Calculations on the (110) facet of orthorhombic La₅Al₂ (No. 72) with r2SCAN meta-GGA yield an E_vac − EF of 2.97 eV.
With r2SCAN+rVV10, we obtain for CdBe4Te5 (I-4) a static relative permittivity εr screening a point charge of 8.9.
Calculations on the (0001) facet of hexagonal Ba₂RhCu (No. 194) with r2SCAN meta-GGA (remark: on (0001), next to Ba, Cu and Rh) yield a dissociation barrier of adsorbed N₂ (r2SCAN) of 1.99 eV, a dissociative adsorption barrier of gas-phase N₂ (r2SCAN) of 1.80 eV, a DFT-r2SCAN energy of side-by-side N₂ dissociation products of 1.60 eV and a r2SCAN TS energy for N₂ dissociation relative to the gas-phase molecule and clean surface of 1.797 eV.
With r2SCANh, we obtain for tetragonal CuInSnSe₄ (No. 82) an E_f of -0.53 eV/atom.
Calculations on the (112) surface of AgCuZnSnTe4 (I-4) with r2SCAN meta-GGA (remark: may be polar) yield a surface energy σ of 0.37 J/m^2.
With HSE06 hybrid DFT, we obtain for Ag2HgO2 (P43212) a calculated direct gap Eg^dir of 1.39 eV.
With r2SCAN meta-GGA, we obtain for tetragonal NaCuO (No. 139) a density of 3.82 g/cm^3, a ΔE vs. competing phases of -50 meV/atom and a cohesive energy of the solid of 3.71 eV/atom.
With r2SCAN meta-GGA, we obtain for the (100) facet of monoclinic Sr₃MgZr₄(AsO₄)₈ (No. 8) a surface energy σ of 0.55 J/m^2.
Calculations on cubic HfRh₃₁ (No. 221) with r2SCAN meta-GGA yield an E_f of -0.08 eV/atom.
With HSE06 hybrid DFT, we obtain for orthorhombic CsSmSiS₄ (No. 19) (remark: 4f levels left out) a calculated Eg of 3.82 eV.
Calculations on rhombohedral Sr₆HoSc(BO₃)₆ (No. 148) with HSE06 hybrid DFT (remark: 4f levels left out) yield a calculated direct gap Eg^dir of 6.63 eV.
With r2SCAN+rVV10, we obtain for the (213̄1) facet of hexagonal SrRh₃Ge₂ (No. 191) a surface energy σ of 1.77 J/m^2.
Calculations on the (10-12) surface of MnIr3 (P63/mmc) with r2SCAN meta-GGA yield a surface energy σ of 2.61 J/m^2.
Calculations on orthorhombic InGa₂N₃ (No. 36) with r2SCANh yield a calculated Eg of 2.10 eV.
Calculations on rhombohedral ZnInAsSe (No. 160) with a search for surface states (r2SCAN) (remark: may differ on a face or cut of like energy) yield a calculated extent of unoccupied surface states into the band gap of 0.00 eV, a calculated intrusion of filled surface bands into the bulk gap of 0.00 eV and a calculated total extent of surface states into the band gap of 0.00 eV.
With r2SCAN+rVV10, we obtain for tetragonal Cu₄TiS₄ (No. 121) a modulus of elasticity in shear of 40 GPa and a Young modulus of 104 GPa.
With r2SCAN meta-GGA, we obtain for rhombohedral Sc₈C₃N (No. 166) an E_f of -0.80 eV/atom.
With r2SCAN meta-GGA, we obtain for the (312) facet of cubic Ti₆InBi (No. 200) a surface energy σ of 1.68 J/m^2.
Calculations on rhombohedral HfTi₇V₁₆O₅₆ (No. 148) with r2SCAN meta-GGA yield a cell volume per atom of 15.5 Å3/atom.
Calculations on Fe47GaGe16 (I4/mmm) with r2SCAN meta-GGA yield a maximum local magnetic moment of 2.76 μ_B, a magnetic polarization J of 1.81 T, an absolute DOS spin polarization at EF of 2 % and an E(lowest non-FM order) − E(FM) of 65 meV per magnetic atom.
Calculations on CaHf(BO3)2 (R-3) with a hybrid's calculation of manganese's light (HSE06 ΔSCF on r2SCAN+U's structure, scaled to measurement) yield a Mn²⁺ photoluminescence (PL) energy of 2.348 eV.
Calculations on monoclinic Tl₂HfTe₃ (No. 11) with HSE06 hybrid DFT yield a calculated direct gap Eg^dir of 0.47 eV and a calculated band gap in the presence of spin-orbit coupling of 0.26 eV.
Calculations on a neutral O-site vacancy (VO) in monoclinic Li₄NiFe₃(PO₄)₄ (No. 6) with r2SCAN+U yield a net magnetic moment of the vacancy supercell relative to the pristine supercell of 0.00 μ_B.
With r2SCAN+rVV10, we obtain for rhombohedral Cu₂HgSe₃ (No. 160) a cell volume per atom of 22.7 Å3/atom.
Calculations on the (111) surface of TiZnGa2 (P4/mmm) with r2SCAN+rVV10 yield a surface energy σ of 1.47 J/m^2.
Calculations on the (112̄2) facet of trigonal SbTe₂ (No. 164) with r2SCAN+D4 (remark: perhaps lowered by a distortion) yield a surface energy σ of 0.21 J/m^2.
Calculations on Zn2AlO2N (Cmc21) with r2SCAN meta-GGA yield a r2SCAN-calculated ε_inf of 4.12.
Calculations on tetragonal LaScSb (No. 139) (pair: La Sc) with PET-OMATPES, in a cluster expansion on structures that the potential relaxed and DFT didn't (remark: or higher) yield an order–disorder transition temperature from an MLIP-based cluster expansion of 4000 K and a complete disordering temperature (MLIP-based cluster expansion) of 4000 K.
With r2SCAN, against HSE06's band edges, we obtain for interstitial H in ilmenite-type ZnTiO3 (R-3) a donor ionization energy of 0.87 eV, a min(ET − EV, EC − ET) for the deepest defect level of 0.87 eV, an acceptor level above the VBM of 3.90 eV and a formation energy of interstitial H⁺ with the Fermi level at the valence band maximum (H₂ gas reference) of -1.95 eV.
Calculations on triclinic Tl₂GeS₃ (No. 2) with r2SCAN meta-GGA yield an E_f of -0.51 eV/atom.
With r2SCAN+U, we obtain for Zn4Ni5Te3O18 (P3) a modulus of elasticity in shear of 64 GPa and a Young modulus of 171 GPa.
With r2SCAN meta-GGA, we obtain for cubic Mg₂Rh₃Si (No. 213) a density of 7.01 g/cm^3, a ΔE vs. competing phases of 187 meV/atom, a cohesive energy of the solid of 4.64 eV/atom and a D(EF) of 0.59 per eV per atom.